First-principles data

| Formula | Space group | System | Method | Result | experiment |
|---|---|---|---|---|---|
| SnZnTe2 | P3m1, no. 156 | - | PBE0-1/3 | computed smallest direct gap 1.680 eV | - |
| B5P3Sb2 | R3m, no. 160 | - | hybrid DFT (HSE06) | computed smallest direct gap 1.897 eV; hole mass (harmonic mean over directions) 0.291 m_e | - |
| Mg4CdZnO6 | P-3m1, no. 164 | -0.8% uniaxial strain parallel to [0001] | HLE16 | computed smallest direct gap 3.244 eV | - |
| AgNCO | P2_1/m, no. 11 | under biaxial strain of -1% in the (001) plane | TASK | computed smallest direct gap 4.473 eV | - |
| CuAuZnGeS4 | I-4, no. 82 | - | r2SCAN0 | computed smallest direct gap 2.575 eV | - |
| ScZrTaO6 | P42nm | - | EV93 | computed smallest direct gap 3.674 eV | - |
| GeSi11 | P3m1, no. 156 | - | DFT (r2SCAN) | computed smallest direct gap 1.235 eV | - |
| InAl5AsSb5 | P3m1, no. 156 | +3% (11-20) biaxial strain, out-of-plane dimension fixed | GLLB-SC | computed smallest direct gap 0.614 eV | - |
| LaLu3O6 | R3, no. 146 | keeping the LaY3O6 lattice | DFT (r2SCAN) | computed smallest direct gap 4.441 eV | - |
| Mg2SeTe | P3m1 | -0.5% biaxial strain in the (0001) plane | GLLB-SC | computed smallest direct gap 3.685 eV | - |
| LaBi2O4Br | P4/mmm, no. 123 | - | LAK | computed smallest direct gap 2.393 eV | - |
| Ag2ZnSiS4 | I-4 | on the lattice of Ag2ZnGeS4 | HISS | computed smallest direct gap 3.504 eV | unstrained Ag2ZnSiS4 (monoclinic, Pc): band gap 3.28 eV (direct) |
| GaGeO3 | P-31m, no. 162 | -3.6% uniaxial strain parallel to [11-20] | DD-PBE0 | computed smallest direct gap 5.179 eV | - |
| Ca2V2O7 (calcium pyrovanadate) | P-1, no. 2 | +1.5% uniaxial strain parallel to [010] | rev-vdW-DF2 | computed smallest direct gap 2.845 eV | unstrained Ca2V2O7 (P-1): band gap 2.67 eV (powder, UV-visible absorption edge) |
| Lu3O4Br | P4/mmm | - | r2SCAN+D4 | computed smallest direct gap 2.037 eV | - |
| Sc3AlN4 | C2/m | - | hybrid DFT (HSE06) | computed smallest direct gap 2.448 eV | - |
| GaAsS4 | I-4, no. 82 | - | DFT-PBEsol | computed smallest direct gap 1.939 eV | - |
| InGaZnO4 (IGZO) | R3m, no. 160 | +1.5% strain along the [1-100] axis, no transverse cell relaxation | hybrid DFT (HSE06) | computed smallest direct gap 2.921 eV | unstrained InGaZnO4 (R-3m): band gap 3.27 eV (powder, optical gap) |
| RbLi2BiBr3Cl3 | P1 | - | DFT (LDA) | computed smallest direct gap 3.495 eV | - |
| cubic BAs | F-43m | +3.6% shear strain between [110] and [001] | hybrid DFT (HSE06) | computed smallest direct gap 3.633 eV | unstrained BAs (F-43m): smallest direct gap 4.12 eV (298 K, ellipsometry) |
| B4N3P | Cm, no. 8 | - | GW (G0W0@r2SCAN) | computed smallest direct gap 2.201 eV | - |
| V2MoO8 | Cmm2 | -1% uniaxial strain along [100] | DD-r2SCANH | computed smallest direct gap 3.143 eV | - |
| luzonite-type In0.25Ga0.75N | - | +1% uniaxial strain parallel to [110] | r2SCAN+rVV10 | computed smallest direct gap 1.255 eV | In0.25Ga0.75N (alloy, P63mc): band gap 2.55 eV (film, 105 nm, 295 K, optical transmission) |
| orthorhombic LaInO3 | Pnma | -2.25% uniaxial strain along [100] | DFT (r2SCAN) | computed smallest direct gap 3.521 eV | - |